Computed values

Within SevenNet-0 (machine-learned potential), Sr2Ti2P2OF2 [I4/mmm] is found to have an elastic constant C44 of 39.52 GPa, a Poisson's ratio (Hill average) of 0.298, a longitudinal speed of sound in a polycrystal of 5.642 km/s, a transverse speed of sound in a polycrystal of 3.024 km/s and an elastic Debye temperature of 395.0 K.

Within HSE06, Hf8Ru3Au [P4/mmm] is found to have an elastic constant C44 of 87.04 GPa, a Poisson's ratio (Hill average) of 0.265, a longitudinal speed of sound in a polycrystal of 4.347 km/s, a transverse speed of sound in a polycrystal of 2.459 km/s and an elastic Debye temperature of 304.7 K.

SrLaPSe [R3m] was studied in MACE-MPA-0+D3(BJ) (machine-learned potential), where its elastic constant C44 equals 43.26 GPa, its Poisson's ratio (Hill average) equals 0.241, its longitudinal speed of sound in a polycrystal equals 4.604 km/s, its transverse speed of sound in a polycrystal equals 2.688 km/s and its elastic Debye temperature equals 290.1 K.

Within PET-MAD-S 1.6 (machine-learned potential), Cd3ZnS3Se [P4/mmm] is found to have an elastic constant C44 of 37.95 GPa, a Poisson's ratio (Hill average) of 0.301, a longitudinal speed of sound in a polycrystal of 4.669 km/s, a transverse speed of sound in a polycrystal of 2.491 km/s and an elastic Debye temperature of 305.1 K.

Ti3MoGe2 [P-3m1] was studied in PET-OMat-S (machine-learned potential), where its elastic constant C44 equals 37.03 GPa, its Poisson's ratio (Hill average) equals 0.344, its longitudinal speed of sound in a polycrystal equals 5.726 km/s, its transverse speed of sound in a polycrystal equals 2.790 km/s and its elastic Debye temperature equals 374.1 K.

In the lab, PbTe (Fm-3m) shows a Poisson's ratio of 0.28 (300 K, ultrasonic pulse-echo) and a transverse speed of sound of 1610 m/s (300 K, ultrasonic pulse-echo). In the lab, PbTe (NaCl type, Fm-3m) shows a longitudinal speed of sound of 2900 m/s. In the lab, PbTe (rocksalt, Fm-3m) shows a Debye temperature of 168 K (single crystal, calorimetric, thermal relaxation calorimetry). Within PBEsol, lead telluride [Cmcm] is found to have an elastic constant C44 of 38.43 GPa, an energy relative to the NiAs type structure of 1.19 meV/atom, a Poisson's ratio (Hill average) of 0.298, a longitudinal speed of sound in a polycrystal of 2.907 km/s, a transverse speed of sound in a polycrystal of 1.560 km/s and an elastic Debye temperature of 160.1 K.

Hf2Zr2O [P4/mmm] was studied in SevenNet-0 (machine-learned potential), where its elastic constant C44 equals 56.91 GPa, its Poisson's ratio (Hill average) equals 0.324, its longitudinal speed of sound in a polycrystal equals 4.758 km/s, its transverse speed of sound in a polycrystal equals 2.430 km/s and its elastic Debye temperature equals 307.1 K.

Within SevenNet-l3i5 (machine-learned potential), SrReF6 [R-3] is found to have an elastic constant C44 of 9.24 GPa, a Poisson's ratio (Hill average) of 0.252, a longitudinal speed of sound in a polycrystal of 2.540 km/s, a transverse speed of sound in a polycrystal of 1.463 km/s and an elastic Debye temperature of 176.9 K.

W2Ir4CuNi [P4/nmm] was studied in MACE-MPA-0 (machine-learned potential), where its elastic constant C44 equals 163.3 GPa, its Poisson's ratio (Hill average) equals 0.308, its longitudinal speed of sound in a polycrystal equals 5.215 km/s, its transverse speed of sound in a polycrystal equals 2.747 km/s and its elastic Debye temperature equals 378.8 K.

Ba2ZrGeO6 [P4/mmm] was studied in rigid-ion Morse (force field), where its elastic constant C44 equals 109.3 GPa, its Poisson's ratio (Hill average) equals 0.267, its longitudinal speed of sound in a polycrystal equals 6.932 km/s, its transverse speed of sound in a polycrystal equals 3.911 km/s and its elastic Debye temperature equals 546.4 K.

Co2NiCu [P4mm] was studied in PET-OMat-S (machine-learned potential), where its elastic constant C44 equals 121.1 GPa, its Poisson's ratio (Hill average) equals 0.301, its longitudinal speed of sound in a polycrystal equals 5.604 km/s, its transverse speed of sound in a polycrystal equals 2.992 km/s and its elastic Debye temperature equals 446.7 K.

ScHfMn4 [P4/mmm] was studied in PET-OMat-S (machine-learned potential), where its elastic constant C44 equals 60.52 GPa, its Poisson's ratio (Hill average) equals 0.286, its longitudinal speed of sound in a polycrystal equals 4.947 km/s, its transverse speed of sound in a polycrystal equals 2.709 km/s and its elastic Debye temperature equals 372.1 K.

Hf8In [I4/mmm] was studied in MACE-MPA-0 (machine-learned potential), where its elastic constant C44 equals 68.67 GPa, its Poisson's ratio (Hill average) equals 0.336, its longitudinal speed of sound in a polycrystal equals 3.618 km/s, its transverse speed of sound in a polycrystal equals 1.798 km/s and its elastic Debye temperature equals 213.9 K.

Within PET-OMAD-S (machine-learned potential), Nb8Tl [I4/mmm] is found to have an elastic constant C44 of 33.66 GPa and a Poisson's ratio (Hill average) of 0.406.

Within r2SCAN, CuIn3As2S2 [P-4m2] is found to have an elastic constant C44 of 34.10 GPa, a Poisson's ratio (Hill average) of 0.319, a longitudinal speed of sound in a polycrystal of 4.352 km/s, a transverse speed of sound in a polycrystal of 2.242 km/s and an elastic Debye temperature of 256.5 K.

Within EAM (force field), FeCoNi2 [I4/mmm] is found to have an elastic constant C44 of 112.3 GPa and a Poisson's ratio (Hill average) of 0.325.